When KClO3 (P21/m) is measured, a = 4.657, b = 5.591, c = 7.099 Å (single crystal, single-crystal X-ray diffraction, on the paper's own axes). When monoclinic Berthollet's salt is calculated with vdW-DF2, the lattice constant a is 4.668 Å, the lattice constant b is 5.696 Å, the lattice constant c is 7.096 Å and the cell angle β is 108.85 degrees.
In the lab, Sr(NO3)2 (Pa-3) shows a = 7.83 Å (G2_1 type, cubic). We ran revTPSS on Sr(NO3)2 in Pa-3 and found that its lattice constant a is 7.847 Å.
Experimentally, CsYZnSe3 (Cmcm) has a = 4.141, b = 15.815, c = 10.928 Å (153 K, diffraction, on the paper's own axes). We ran HSEsol on CsYZnSe3 in #63 and found that its lattice constant a is 4.112 Å, its lattice constant b is 15.831 Å and its lattice constant c is 10.854 Å.
In the lab, SnSe2 (P-3m1) shows a = 3.811 Å (CdI2 type (C6)). We ran BLYP on 1T-tin(IV) selenide in #164 (remark: it relaxed far from the starting structure) and found that its lattice constant a is 3.978 Å and its lattice constant c is 11.516 Å.
Measurements on GdB6 (Pm-3m) find a = 4.106 Å (CaB6 type). We ran BEEF-vdW on gadolinium hexaboride in #221 and found that its lattice constant a is 4.116 Å.
As measured, Cu3Mg(OH)6Cl2 (P-3m1) has a = 6.273, c = 5.747 Å (293 K, diffraction). When Cu3Mg(OH)6Cl2 in #164 is calculated with optB86b-vdW, the lattice constant a is 6.242 Å and the lattice constant c is 5.729 Å.
Measurements on HfB2 (P6/mmm) find a = 3.141, c = 3.47 Å (ZrB2 type, hexagonal, X-ray diffraction). We ran PBE0 on AlB2-type HfB2 in P6/mmm and found that its lattice constant a is 3.134 Å and its lattice constant c is 3.477 Å.
In experiments on ZnSc2S4 (Fd-3m), a = 10.481 Å (cubic spinel, powder X-ray diffraction). We ran r²SCAN on ZnSc2S4 in Fd-3m and found that its lattice constant a is 10.491 Å.
When Ba8Sn4S15 in Pca21 is calculated with r2SCAN+rVV10, the lattice constant a is 28.713 Å, the lattice constant b is 8.502 Å and the lattice constant c is 25.440 Å.
When ScOs2 (P63/mmc) is measured, a = 5.188, c = 8.505 Å (MgZn2 type (C14)). We ran HSEsol on MgZn2-type ScOs2 and found that its lattice constant a is 5.108 Å and its lattice constant c is 8.534 Å.
Experimentally, CaMg2Bi2 (P-3m1) has a = 4.73, c = 7.68 Å (Al2CaSi2 type, X-ray diffraction). When CaMg2Bi2 in #164 is calculated with rev-vdW-DF2, the lattice constant a is 4.756 Å and the lattice constant c is 7.643 Å.
In the lab, CaTiO3 (Pm-3m) shows a = 3.81 Å (E2_1 (perovskite type), listed as cubic, diffraction). When cubic calcium titanium oxide in #221 is calculated with AM05, the lattice constant a is 3.845 Å.
Measurements on ZnSiAs2 (I-42d) find a = 5.61, c = 10.88 Å. When chalcopyrite zinc silicon diarsenide in #122 is calculated with r2SCAN+rVV10, the lattice constant a is 5.586 Å and the lattice constant c is 10.893 Å.
Experimentally, KFeO2 (Pbca) has a = 5.6, b = 11.26, c = 15.941 Å (320 K, neutron powder diffraction, on the paper's own axes). When potassium monoferrite in #61 is calculated with PBE0, the lattice constant a is 5.622 Å, the lattice constant b is 11.272 Å and the lattice constant c is 15.913 Å.
In experiments on Eu3Fe5O12 (Ia-3d), a = 12.498 Å (garnet). When Eu3Fe5O12 in Ia-3d is calculated with r²SCAN, the lattice constant a is 12.479 Å.
When TlPbI3 (Cmcm) is measured, a = 4.625, b = 14.885, c = 11.857 Å (diffraction, on the paper's own axes). When thallium lead triiodide in #63 is calculated with r2SCAN+D3, the lattice constant a is 4.629 Å, the lattice constant b is 15.022 Å and the lattice constant c is 11.832 Å.
Experiment gives Ca2N (R-3m) a = 3.627, c = 18.972 Å (298 K, diffraction). When calcium subnitride in #166 is calculated with B3LYP, the lattice constant a is 3.620 Å and the lattice constant c is 19.397 Å.
In experiments on La2O2S (P-3m1), a = 4.049, c = 6.939 Å (diffraction). When hexagonal lanthanum oxysulphide is calculated with PBEsol, the lattice constant a is 4.018 Å and the lattice constant c is 6.874 Å.
Experimentally, LaC2 (I4/mmm) has a = 3.934, c = 6.572 Å (CaC2 type, 297 K, neutron diffraction). We ran vdW-DF-cx on tetragonal LaC2 in I4/mmm and found that its lattice constant a is 3.897 Å and its lattice constant c is 6.547 Å.
Experimentally, NdVO4 (I41/amd) has a = 7.331, c = 6.436 Å (zircon, powder XRD Rietveld). When neodymium orthovanadate in #141 is calculated with HSEsol, the lattice constant a is 7.297 Å and the lattice constant c is 6.367 Å.
When LaInO3 (Pnma) is measured, a = 5.938, b = 8.214, c = 5.723 Å (295 K, X-ray diffraction, on the paper's own axes). We ran HSE06+D3 on orthorhombic lanthanum indium oxide in #62 and found that its lattice constant a is 5.898 Å, its lattice constant b is 8.155 Å and its lattice constant c is 5.672 Å.
Experiment gives Hf2Au (I4/mmm) a = 3.231, c = 11.606 Å (C11b). We ran vdW-DF3-opt2 on Hf2Au in I4/mmm and found that its lattice constant a is 3.224 Å and its lattice constant c is 11.577 Å.
In the lab, Ti3AlC2 (P63/mmc) shows a = 3.075 Å (312 MAX phase). When titanium aluminium carbide 312 MAX phase is calculated with revPBE, the lattice constant a is 3.093 Å and the lattice constant c is 18.763 Å.
In experiments on BaSO4 (Pnma), a = 8.886, b = 5.455, c = 7.16 Å (single crystal, 300 K, single-crystal X-ray diffraction, on the paper's own axes). When baryte (barium sulphate) is calculated with PBEsol, the lattice constant a is 8.847 Å, the lattice constant b is 5.419 Å and the lattice constant c is 7.133 Å.
Measurements on La4Ni3O10 (Cmce) find a = 5.413, b = 27.96, c = 5.462 Å (diffraction, on the paper's own axes). We ran PBE+U on La-4310 in #64 and found that its lattice constant a is 5.481 Å, its lattice constant b is 28.183 Å and its lattice constant c is 5.632 Å.
As measured, Sr2RuO4 (I4/mmm) has a = 3.864, c = 12.73 Å (100 K, synchrotron powder XRD). When K2NiF4-type SRO214 is calculated with AM05, the lattice constant a is 3.835 Å and the lattice constant c is 12.713 Å.
When K2AgIn3Se6 in #15 is calculated with revTPSS, the lattice constant a is 11.771 Å, the lattice constant b is 11.765 Å, the lattice constant c is 21.549 Å and the cell angle β is 98.13 degrees.
In experiments on Cu2MnIn (Fm-3m), a = 6.18 Å (L2_1). When Heusler Cu2MnIn is calculated with HSE06, the lattice constant a is 6.277 Å.
As measured, Ti3Au (Pm-3n) has a = 5.094 Å (A15). We ran HSEsol on β-Ti3Au in #223 and found that its lattice constant a is 5.038 Å.
In the lab, ScPt (Pm-3m) shows a = 3.27 Å (CsCl type). When CsCl-type ScPt is calculated with PBE+D3, the lattice constant a is 3.260 Å.
We ran vdW-DF3-opt2 on Rb4Ge(P2S6)2 in #15 and found that its lattice constant a is 12.034 Å, its lattice constant b is 7.931 Å, its lattice constant c is 23.481 Å and its cell angle β is 99.72 degrees.
Measurements on Y3Fe5O12 (Ia-3d) find a = 12.376 Å (garnet, 0 K). When yttrium iron garnet in #230 is calculated with vdW-DF2, the lattice constant a is 12.620 Å.